First-principles data

[optB88-vdW] Ti2V2Si3Ge (Pm), +2.4% uniaxial strain along [100]: D(E) averaged from about 0.2 eV below to about 0.2 eV above EF = 0.707 states/eV per atom
[PET-MAD-S 1.6 (machine-learned potential)] AlGaNP (P3m1): formation energy = -0.62 eV per atom
[PBEsol] GaInS3 (R32), +0.8% (0001) biaxial strain: unit cell dimension a = 6.415 Å, c-axis lattice parameter = 16.92 Å, crystal density = 4.636 g/cm^3, average distance from each atom to its closest neighbor = 2.484 Å, shortest bond length from Ga to its first coordination sphere = 2.431 Å, d_max from Ga to its first coordination shell = 2.536 Å
[rev-vdW-DF2] PdHfSe4 (P2/m), at the lattice parameters of HfPdTe4: average distance from each atom to its closest neighbor = 2.635 Å, average of the 3 shortest interatomic distances from the Se site = 2.677 Å
[PBEsol] Ge5SiN8 (I-4), +1% (001) biaxial strain: atomic volume = 11.1 Å3/atom
[PBEsol] CoCr6Mo (P-6m2), at the lattice parameters of MoRe6Co (remark: doubtful): D(E) averaged from about 0.2 eV below to about 0.2 eV above EF = 1.906 states/eV per atom
[PBE+D3(BJ)] Bi3InSe3Te3 (R3m) (remark: doubtful: the gap is so narrow that the bands may be inverted): hole effective mass (harmonic mean over directions) = 0.271 m₀
[WC] Laves phase Bi2K (remark: doubtful): D(E) averaged from about 0.2 eV below to about 0.2 eV above EF = 0.626 states/eV per atom
[rev-vdW-DF2] Mo4SSeTe6 (P3m1), +3% (10-10) biaxial strain (remark: doubtful): energy relative to the unstrained structure = 11.02 meV atom⁻¹
[MACE-MPA-0 (machine-learned potential)] SnCdPtCa (Amm2): formation energy = -0.68 eV per atom
[AM05] MnP-type palladium monosilicide: D(E) averaged from about 0.2 eV below to about 0.2 eV above EF = 0.251 states/eV per atom
[PBEsol] MoTiCSi (R3m): D(E) averaged from about 0.2 eV below to about 0.2 eV above EF = 0.779 states/eV per atom, Fermi-surface average of vF = 3.569 10⁵ m/s
[r2SCAN+D3(BJ)-ATM] aluminum nitride, [0001], [1-100] shear strain component = +2.4%: energy relative to the unstrained structure = 2.296 meV atom⁻¹, tangential stress = 2.967 GPa
[GFN1-xTB (tight binding)] 2H-SiGe: G_Hill = 37.99 GPa, aggregate Young's modulus Y (VRH) = 97.62 GPa, ΔE relative to P3m1 = 7.06 meV atom⁻¹, ν_VRH = 0.285, estimated Vickers hardness (empirical correlation) = 5.736 GPa
[PBE+D3(BJ)] TiPtS4 (P3m1) (remark: doubtful): second-order elastic constant C44 = 12.54 GPa, ν_VRH = 0.246
[PBE] ilmenite-type zinc metatitanate (R-3), uniaxially strained by +0.8% along [11-20]: atomic volume = 10.7 Å3/atom
[PBE] Pb2SeTe (R3m) (remark: doubtful: it includes the strain energy of another functional's geometry): formation energy = -0.32 eV per atom
[HSE06] wurtzite indium arsenide: calculated lowest direct band-gap energy E_dir = 0.217 eV; vs experiment: InAs (wurtzite, P63mc): band gap 0.44 eV (nanostructure, 300 K, polarized photocurrent spectroscopy)
[rigid-ion Morse (force field)] Ti2NiMnO6 (R3), [11-20], [0001] shear strain component = +1.12%: energy relative to the unstrained structure = 0.229 meV atom⁻¹, tangential stress = 0.613 GPa
[PBEsol] rock-salt CsCl (Fm-3m), +2% uniaxial strain along [110]: crystal density = 3.402 g/cm^3, average distance from each atom to its closest neighbor = 3.441 Å, shortest bond length from Cs to its first coordination sphere = 3.441 Å, d_max from Cs to its first coordination shell = 3.457 Å, average lateral strain = -0.715 %; vs experiment: unstrained CsCl (halite type, Fm-3m): density 3.23 g/cm³ (high-temperature phase)
[PBEsol] SnGe2Si2 (Cm), ε_biax = -3% in the (100) plane, all other strains zero (remark: doubtful: the gap is so narrow that the bands may be crossed or inverted): calculated VBM–CBM gap = 0.03 eV
[PBEsol] Hf2CS MAX phase: formation energy = -1.45 eV per atom
[HSE06@PBE] CdMgCl4, two-dimensional structure, under an in-plane biaxial strain of +1.5%: calculated lowest direct band-gap energy E_dir = 5.705 eV
[PBE] Zn4SSeTe2 (P3m1): electron effective mass m* = 0.09 m₀